Calculated properties

Compound  Space group  Case  Functional  Remark  Result  observed
PdSeS  Pca2_1, no. 29  -  rev-vdW-DF2  -  calculated band-gap energy 0.00 eV  PdSeS (alloy, Pbca): band gap = 0.65 eV
InAl3N4  Cm, no. 8  uniaxial [010] strain of -1.5%  LAK  -  conduction-band effective mass 0.28 m_0  -
IrO2  P42/mnm  -1% uniaxial strain along [001]  r2SCAN  without LO-TO splitting  highest phonon wavenumber at q = 0 (without LO–TO splitting) 754 cm-1  unstrained IrO2 (rutile, P42/mnm): highest zone-centre phonon = 752 cm⁻¹ (Raman scattering)
AlGa3N4  P-43m, no. 215  -  PBEsol  -  density ρ 5.446 g/cm^3; mean nearest-neighbor separation 1.915 angstrom; unit-cell parameter a 4.466 angstrom; mean bond length between the Ga site and its 4 nearest neighbours 1.947 angstrom  -
Pb4FeTaO8  Cmmm, no. 65  -  PBEsol  -  calculated band-gap energy 0.00 eV  -
InWO3  Pm-3m, no. 221  under uniaxial strain of +1.5% in the [001] direction, other dimensions fixed  PBEsol  -  mean nearest-neighbor separation 2.150 angstrom; min. In–1NN distance 2.801 angstrom; maximum first-shell In–neighbour separation r_max 2.822 angstrom  -
TaSiCSn  Pmm2, no. 25  at a pressure of 5 GPa  PET-OMat-S (machine-learned potential)  -  cell volume per atom 16.5 Å³/atom  -
Li3N  P6/mmm  +0.5% biaxial strain in the (0001) plane  r2SCAN  -  calculated minimum direct band gap 1.731 eV  -